| crystal | symmetry | system | expt. | method | theoretical Eg [eV] |
|---|---|---|---|---|---|
| ordered Zn0.75Cd0.25Te | P-43m | - | - | r²SCAN0 | 3.04 |
| 3C-SiC | - | +3% biaxial strain in the (110) plane | unstrained SiC (3C, F-43m): band gap 2.42 eV (indirect, cryogenic temperature) | LDA | 1.13 |
| Ba2HfO4 | I4/mmm | - | - | PBEsol | 3.36 |
| ordered Zr0.5Hf0.5C | P-6m2 | on the lattice of ZrWC2 | - | PBEsol | 0.00 |
| cubic LiI | - | +2% uniaxial strain along [001] | unstrained LiI (rock salt, Fm-3m): band gap 6.1 eV (mostly low-temperature values) | PBE0 | 5.94 |
| ordered Sc0.5Ga0.5N | P3m1 | -3% biaxial strain in the (0001) plane | - | RPBE | 2.37 |
| rock-salt CaSe | - | +1% biaxial strain in the (001) plane | unstrained CaSe (NaCl type, Fm-3m): band gap 3.85 eV (single crystal, 2 K, indirect, X conduction band to Gamma valence band) | GW (G0W0@PBEsol) | 3.57 |
| Ga | Cmce | at 20 GPa | Ga (Cmce) at ambient pressure: band gap 0 eV (a metal, no gap) | r2SCAN | 0.00 |